1. cubic Te (Pm-3m): PBEsol cell volume per atom 31.3 Å3/atom [experiment: Te (P3121): volume = 33.99 Å³/atom (diffraction)]
2. rhombohedral Bi$_{2}$Te$_{2}$S (R-3m), +3.6% biaxial strain parallel to (0001), zero out-of-plane strain: PBEsol+D3(BJ) strain energy per atom 25.89 meV per atom, mean in-plane stress (negative in compression) 3.623 GPa
3. InAlO3 (Imma), -1% biaxial strain in the (010) plane: HSE06@PBE calculated E$_{g}$^dir 3.358 eV
4. TiPtSe4 (P2/m): vdW-DF2 formation energy -0.71 eV/atom
5. CsCl-type RuSi (Pm-3m), -4.5% strain applied along the [001] axis: WC calculated energy band gap 0.00 eV [experiment: unstrained RuSi (P213): band gap = 0.31 eV (activated resistivity)]
6. monoclinic Nb$_{2}$O$_{5}$ (P2/m): HSEsol calculated energy band gap 2.95 eV [experiment: band gap = 3.1 eV (monoclinic, powder, diffuse reflectance spectroscopy)]
7. wurtzite AlSb (P6$_{3}$mc), (10-10) in-plane biaxial strain of +2%: PBE (remark: doubtful) average ε$_{∞}$ 12.19 [experiment: unstrained AlSb (zincblende, F-43m): electronic permittivity = 10.24 (from refractive index)]
8. orthorhombic HfZrO$_{4}$ (Pmmn), (001) in-plane biaxial strain of +2%: HSE06@PBE calculated E$_{g}$^dir 5.953 eV
9. rhombohedral AgNiAl$_{3}$ (R3m): EAM (force field) cell volume per atom 15.7 Å3/atom
10. monoclinic YGa$_{2}$AlN$_{4}$ (Pm): PBEsol calculated energy band gap 1.59 eV
11. tetragonal AlGaAs$_{2}$ (P4/mmm): PBEsol bulk modulus 87 GPa
12. trigonal TiSi$_{3}$C$_{4}$ (P3m1): PBE bulk modulus 195 GPa